Calculated properties

Formula & Space group & System & Theory & Remark & Result & measured \\
\hline
tetragonal Rb$_{2}$KNbO$_{8}$ & I$\bar{4}$2m & - & DFT (PBEsol) & - & volume 15.9 Å³/atom & - \\
hexagonal MoReTe$_{4}$ & P$\bar{6}$m2 & - & DFT (PBEsol) & - & N(E) within ~0.2 eV of E$_{F}$ 0.607 states/eV per atom; near-E$_{F}$ spin polarization 17.88 %; maximum site-projected spin moment 0.359 Bohr magnetons & - \\
ReMo3SSe7 & P3m1 & - & GFN1-xTB (tight binding) & doubtful: it relaxed to a cell whose proportions differ from the given one's by over 8% & volume 19.6 Å³/atom & - \\
rhombohedral LiTi$_{2}$Ni$_{6}$O$_{13}$ & R$\bar{3}$ & - & r2SCAN meta-GGA & - & maximum site-projected spin moment 1.160 Bohr magnetons & - \\
orthorhombic VTiO$_{4}$ & Cmmm & lattice fixed to that of ZrTiO$_{4}$ & DFT (PBE) & - & N(E) within ~0.2 eV of E$_{F}$ 0.646 states/eV per atom; near-E$_{F}$ spin polarization 100 %; maximum site-projected spin moment 0.922 Bohr magnetons & - \\
tetragonal Pb$_{3}$HfSn$_{2}$O$_{9}$ & P4/mmm & - & DFT (PBE) & doubtful: it includes the strain energy of another functional's geometry & E$_{f}$ -1.71 eV atom⁻¹ & - \\
monoclinic HfZr$_{2}$Ti$_{2}$N$_{5}$ & C2/m & -1% isotropic strain within the (001) plane & DFT (PBE) & - & N(E) within ~0.2 eV of E$_{F}$ 0.388 states/eV per atom; E$_{strained}$ − E$_{unstrained}$ 3.885 meV/atom; ⟨σ$_{∥}$⟩ (tension positive) -5.508 GPa & - \\
tistarite (titanium sesquioxide) & - & - & GFN1-xTB (tight binding) & - & volume 9.5 Å³/atom & volume 10.44 Å³/atom (diffraction) \\